First-principles data

formula  space group  case  method  result  lab value
monoclinic monocalcium aluminate  P21/m, no. 11  (001)-plane biaxial strain: -1.6%  HSE06  calculated direct gap E_g,dir 6.906 eV; E_strained − E_unstrained 7.012 meV/atom; average in-plane stress (tensile positive) -6.977 GPa  -
rhombohedral barium zincate  R-3m, no. 166  P = 2 GPa  r2SCAN  calculated direct gap E_g,dir 3.560 eV  -
rhombohedral AgBiBr6Li2  R3, no. 146  (0001)-plane biaxial strain: +2%  HSE06  calculated direct gap E_g,dir 3.970 eV  -
rhombohedral lanthanum aluminate  R-3, no. 148  -  HSE06  calculated direct gap E_g,dir 5.813 eV  LaAlO3 (perovskite, R-3c): band gap 5.6 eV
wurtz-kesterite Ag2S4SiZn  -  uniaxially strained by -2% along [001]  PBEsol  calculated direct gap E_g,dir 1.764 eV  unstrained Ag2S4SiZn (monoclinic, Pc): band gap 3.28 eV (direct)
orthorhombic BaMg2O3  Immm, no. 71  -2.25% biaxial strain in (010), no Poisson relaxation  rev-vdW-DF2  calculated direct gap E_g,dir 3.582 eV  -
orthorhombic ordered GaAs0.4Sb0.6  Imm2, no. 44  -  HSE06  calculated direct gap E_g,dir 0.619 eV  -
anhydrite (calcium sulfate)  Cmcm, no. 63  uniaxially strained by +0.8% along [100]  LC-ωPBE  calculated direct gap E_g,dir 14.36 eV  -
trigonal Br6CsMgSb  P312, no. 149  P = 3 GPa  BEEF-vdW  calculated direct gap E_g,dir 2.802 eV  -
Li5PO  P4/mmm  -  DD-PBE0  calculated direct gap E_g,dir 2.580 eV  -
Ca4AsSeSCl  I-4m2  -1% uniaxial strain along [100]  B3LYP  calculated direct gap E_g,dir 2.645 eV  -
trigonal KSTl  P3m1, no. 156  -  LDA  calculated direct gap E_g,dir 1.634 eV  -
rhombohedral InSSeY  R3m, no. 160  -  WC  calculated direct gap E_g,dir 1.718 eV  -
tetragonal AsCdRb  P4/nmm, no. 129  fixed KCdAs cell  GW (G0W0 from HSE06)  calculated direct gap E_g,dir 1.318 eV  -
Rb2LiIrI6  P-3m1  -  optB88-vdW  calculated direct gap E_g,dir 1.338 eV  -
monoclinic AsHgI3Zn2  Pm, no. 6  +2.4% biaxial strain in (010), no Poisson relaxation  GLLB-SC  calculated direct gap E_g,dir 1.406 eV  -
rhombohedral As2AuK5  R-3m, no. 166  fixed K5AuP2 cell  HSE06  calculated direct gap E_g,dir 1.864 eV  -
monoclinic Ag2HgS3SeSn  Cm, no. 8  uniaxially strained by +2% along [010]  HSE06  calculated direct gap E_g,dir 0.856 eV; E_strained − E_unstrained 1.466 meV/atom; uniaxial stress (tension positive) 0.955 GPa  -
cubic spinel germanium nitride  -  -  B1WC  calculated direct gap E_g,dir 3.396 eV  -
orthorhombic AgLaPbSeTe2  Cmcm, no. 63  -  TASK  calculated direct gap E_g,dir 1.917 eV  -
monoclinic AlO4W  C2/m, no. 12  strained +1.5% in shear between [100] and [010]  HSE06  calculated direct gap E_g,dir 2.393 eV; E_strained − E_unstrained 1.080 meV/atom; shearing stress (τ) 2.334 GPa  -
triclinic Cl6PdS2  P-1, no. 2  P = 1 GPa  HSE12  calculated direct gap E_g,dir 3.467 eV  -
monoclinic O8P2SrTi  C2/m, no. 12  -  HSE06  calculated direct gap E_g,dir 4.347 eV  -
rhombohedral double perovskite Ba2BiO6Ta  -  P = 10 GPa  revTPSS  calculated direct gap E_g,dir 2.350 eV  Ba2BiO6Ta (R-3): band gap 3.2 eV (film, 40 nm, optical absorption)
As2Se3  C2/m  -1.5% uniaxial strain along [010], other dimensions held  HSE06+D3(BJ)  calculated direct gap E_g,dir 1.063 eV  unstrained As2Se3 (phase not stated): smallest direct gap 2.0 eV (single crystal, 300 K, optical absorption)
tetragonal ordered PbS0.75Se0.25  P4/mmm, no. 123  -  r2SCAN  calculated direct gap E_g,dir 0.587 eV  -
scheelite-type yttrium orthovanadate  I41/a, no. 88  -  TASK  calculated direct gap E_g,dir 3.533 eV  YVO4 (I41/amd): band gap 3.8 eV
rhombohedral Al4As2InSb3  R3m, no. 160  fixed GaAl4Sb3As2 cell  r2SCAN  calculated direct gap E_g,dir 0.994 eV  -
rhombohedral double perovskite Ba2BiO6Sb  -  fixed Sr2BiSbO6 cell  HSE06  calculated direct gap E_g,dir 4.205 eV  -
Ag2CdGeSe3Te  Cm  -0.8% biaxial strain in the (010) plane  HSE06  calculated direct gap E_g,dir 0.743 eV; E_strained − E_unstrained 0.849 meV/atom; average in-plane stress (tensile positive) -0.608 GPa  -
KGaC2O6  R-3  -  HSE12s  calculated direct gap E_g,dir 7.122 eV  -
Na2TlPSe4  I-42m  at 6 GPa  r2SCAN  calculated direct gap E_g,dir 2.249 eV  -